First-principles data

* BrOTi in #59: DFT (PBE) (remark: it relaxed far from the starting structure) volume 21.2 Å³ per atom [observed: volume = 18.77 Å³/atom (diffraction)]